formula, symmetry, system, method, volume [Å^3/atom], observed
TiP2, Pnma, -, r2SCAN, 14.2, -
CaPt2Si2, P4/nmm, -, r2SCAN, 17.4, -
AgCd3, P-6m2, -, r2SCAN, 20.1, -
Ti6CN3, No. 11, -, r2SCAN, 11.1, -
B2 FeCo, Pm-3m, -, r2SCAN, 11.4, volume = 11.66 Å³/atom (diffraction)
HgPt3O6, No. 65, -, r2SCAN, 11.9, -
SnSb2Te4, No. 166, -, r2SCAN+rVV10, 32.7, volume = 31.94 Å³/atom (diffraction)
CaSbO2I, Cmcm, -, r2SCAN+rVV10, 20.1, -
Cs2WBr6, I4/mmm, -, r2SCAN, 35.6, Cs2WBr6 (Fm-3m): volume = 34.34 Å³/atom (diffraction)
Ag2CdSiSe4, No. 121, -, r2SCAN+rVV10, 25.3, -
Fe4Pt, No. 166, -, r2SCAN, 12.7, -
NiPtSi2, P21/m, -, r2SCAN, 13.5, -
InMo3Te3, No. 176, -, r2SCAN+rVV10, 25.4, -
TlAgO2, No. 166, -, r2SCAN, 16.3, -
Pt2Si3, No. 194, -, r2SCAN, 15.9, -
Fe4Co, No. 87, -, r2SCAN, 11.5, -
Tc2Si, No. 139, -, r2SCAN, 13.2, -
Ba2VSi2O8, P4bm, -, r2SCAN+U, 14.6, volume = 14.53 Å³/atom (diffraction)
Nb5Ga3H, No. 140, nonmagnetic calculation, r2SCAN, 15.3, -
ordered Mg0.5Zn0.5S, No. 115, -, r2SCAN, 21.1, -
LiAu2Bi, No. 63, -, r2SCAN+rVV10, 19.6, -
L12 TiCo3, No. 221, -, r2SCAN, 11.5, volume = 11.38 Å³/atom (diffraction)
zinc-blende AlAs, No. 216, -, HSE06, 23.0, volume = 22.67 Å³/atom (diffraction)
ordered MgGe0.5Si0.5N2, No. 31, -, r2SCAN, 11.1, -
orthorhombic perovskite NdScO3, -, -, r2SCAN+U, 13.0, volume = 12.91 Å³/atom (diffraction)
Cu2BeGeS4, No. 121, -, r2SCAN, 17.1, -
Mg3ZnS4, Pmn21, -, r2SCAN, 21.9, -
AsTe5, No. 164, -, r2SCAN+rVV10, 29.7, -
MnVTe3, No. 11, -, r2SCAN, 25.9, -
MnPt7Ge2, I4/mmm, -, r2SCAN, 16.0, -
Ti4NbTe8, No. 8, -, r2SCAN+rVV10, 25.9, -
CrTiO4, No. 14, -, r2SCAN, 9.9, -